According to DFT-r2SCAN, chalcopyrite CdSnSb2 has a volume of 35.0 Å³ per atom.
According to DFT-HSE06, A15 Nb3Ge in Pm-3n has a volume of 16.9 Å³ per atom. Measurements on Nb3Ge (Pm-3n) find a volume of 17.25 Å³/atom (diffraction).
At the r²SCAN+D3(BJ) level, monoclinic TiCl3 in C2/c shows a volume of 22.7 Å³ per atom. In the lab, it shows a volume of 23.45 Å³/atom (diffraction).
At the DFT-HSE06 level, Cs2ThBr6 in Fm-3m shows a volume of 42.2 Å³ per atom.
At the DFT-r2SCAN level, orthorhombic MgPt2Ga in Fmmm shows a volume of 14.9 Å³ per atom.
At the PET-MAD-S 1.6 (machine-learned potential) level, monoclinic RbTlIn2I3Cl in Pm shows a volume of 42.5 Å³ per atom.
At the DFT (LDA) level, orthorhombic B4P3N in Imm2 shows a volume of 13.9 Å³ per atom.
According to DFT-PBEsol, tetragonal Mg5La2Sc in I4/mmm has a volume of 25.9 Å³ per atom.
At the EAM (force field) level, CoNiCu3 in Cm shows a volume of 11.5 Å³ per atom.
According to DFT-PBEsol, monoclinic Sb4As2Se2S in C2/m has a volume of 25.8 Å³ per atom.
At the DFT-PBEsol level, monoclinic Cs3SnSb3 in Cm (remark: doubtful: it relaxed to a cell whose proportions differ from the given one's by over 8%) shows a volume of 43.4 Å³ per atom.
At the DFT-PBEsol level, tetragonal RhCu4Zn5 in P4/mmm shows a volume of 12.5 Å³ per atom.
At the DFT-PBEsol level, orthorhombic Zn2CuAg in Imma shows a volume of 13.9 Å³ per atom.
At the DFT-r2SCAN level, monoclinic NbSnPb in Cc shows a volume of 23.4 Å³ per atom.
According to PET-MAD-S 1.6 (machine-learned potential), monoclinic ordered GeMgSe1.5Te0.5 in Cm has a volume of 23.7 Å³ per atom.
At the DFT-HSE06 level, tetragonal HfAg4 in I4/mmm shows a volume of 18.5 Å³ per atom.
According to DFT-r2SCAN, Lu2Zr2O7 in C2/m has a volume of 15.8 Å³ per atom.
At the DFT-r2SCAN level, monoclinic Y3MgZnGa in Cm shows a volume of 23.9 Å³ per atom.
According to DFT-PBEsol, monoclinic Zr2Ti3VN8 in Cm has a volume of 10.0 Å³ per atom.
According to rVV10, triclinic NbSeSI2 in P-1 has a volume of 30.0 Å³ per atom.
At the PET-MAD-S 1.6 (machine-learned potential) level, orthorhombic Hf3Ir2PdZnIn2 in Amm2 shows a volume of 17.9 Å³ per atom.
According to DFT-HSE06, orthorhombic KLi2AgI4 in Aem2 has a volume of 39.2 Å³ per atom.
At the PET-OMat-S (machine-learned potential) level, monoclinic RhPt2In4 in C2/m shows a volume of 21.5 Å³ per atom.
At the DFT-PBEsol level, tetragonal MgGa2Te4 in I-42m shows a volume of 31.1 Å³ per atom.
At the DFT-r2SCAN level, orthorhombic Ta5Ge in Cmmm shows a volume of 17.5 Å³ per atom.
At the DFT-HSE06 level, monoclinic Na3LiPtO4 in Cm shows a volume of 13.1 Å³ per atom.
At the N12 level, monoclinic ordered Sr0.5Ca0.5Si0.75Ge0.25N in Pm shows a volume of 15.6 Å³ per atom.
According to rVV10, monoclinic Zr2VTe6 in C2/m has a volume of 29.9 Å³ per atom.
According to SevenNet-0 (machine-learned potential), V6ZnHgN in I4/mmm has a volume of 13.4 Å³ per atom.
At the PET-OMat-S (machine-learned potential) level, SrZnSb2 in I4/mmm shows a volume of 28.4 Å³ per atom. Measurements on SrZnSb2 (Pnma) find a volume of 28.08 Å³/atom (diffraction).
According to DFT-r2SCAN, triclinic Ge4Se5O3 in P1 has a volume of 23.4 Å³ per atom.
According to DFT-r2SCAN, orthorhombic YAuAgGa in Imm2 has a volume of 19.5 Å³ per atom.